First-principles data

crystal & space group & case & functional & remark & result & lab value \\
\hline
gallium(III) oxide & R3m, No. 160 & - & DFT (PBEsol) & - & computed band-gap energy 1.9 eV & Ga2O3 (beta, monoclinic, C2/m): band gap = 4.85 eV \\
cubic boron arsenide & - & under +2.25% shear between [001] and [110] & TPSS & - & computed minimum direct band gap 3.058 eV & unstrained BAs (F-43m): smallest direct gap = 4.12 eV (298 K, ellipsometry) \\
La2 O6 Sc1 Ti1 & P4/mmm, No. 123 & external pressure of 4 GPa & DFT (PBE) & doubtful & maximum local spin moment 0.219 μ_B & - \\
WReS3Se & P3m1 & - & PBE+D3(BJ) & - & elastic stiffness c13 15.57 GPa; elastic stiffness c33 68.46 GPa; elastic stiffness c44 23.08 GPa; maximum local spin moment 0.321 μ_B; ν (Hill average) 0.251 & - \\
Nb1 S4 V1 & P$\bar{6}$m2, No. 187 & -1.2% (0001) biaxial strain & rVV10 & - & unit-cell parameter a 3.262 Å; unit-cell edge length c 12.22 Å; mass density 4.013 g/cm³; average nearest-neighbour interatomic distance 2.438 Å; shortest Nb–neighbor distance in the first coordination shell 2.480 Å; maximum first-shell bond length around niobium 2.480 Å & - \\
Cd1 Mg1 O3 Zn1 & Cm, No. 8 & (001)-plane biaxial strain: +3%, cell clamped out of plane & DFT (PBE) & doubtful & E$_{strain}$ 16.14 meV per atom & - \\
C1 Ti1 W1 & P3m1, No. 156 & - & DFT (PBE) & - & cell volume per atom 13 Å³/atom & - \\
Al1 Ba1 H1 Si1 & P3m1, No. 156 & +2% (10$\bar{1}$0) biaxial strain & HSE06@PBE & - & computed minimum direct band gap 1.596 eV & - \\
Mo1 Se4 V1 & P2$_{1}$/m, No. 11 & - & PBE+D3(BJ) & - & mass density 6.477 g/cm³; average nearest-neighbour interatomic distance 2.503 Å; unit-cell parameter a 5.829 Å; unit cell dimension b 3.272 Å; unit-cell edge length c 12.56 Å; lattice angle β of the conventional cell 97.87 degrees & - \\
Ge1 Si3 Ti2 & P2/c, No. 13 & +3% (001) biaxial strain & DFT (PBEsol) & - & cell volume per atom 15 Å³/atom & - \\
bismuth antimonide & P6$_{3}$/mmc, No. 194 & - & DFT (PBEsol) & doubtful: it includes the strain energy of another functional's geometry & ΔE (vs. R3m phase) 81.38 meV per atom & - \\
Ge1 Mo1 Si5 W2 & Fmm2, No. 42 & +1.6% (001) biaxial strain & DFT (LDA) & - & unit-cell parameter a 4.597 Å; unit cell dimension b 13.81 Å; unit-cell edge length c 7.788 Å; mass density 9.094 g/cm³; average nearest-neighbour interatomic distance 2.574 Å; shortest Ge–neighbor distance in the first coordination shell 2.578 Å & - \\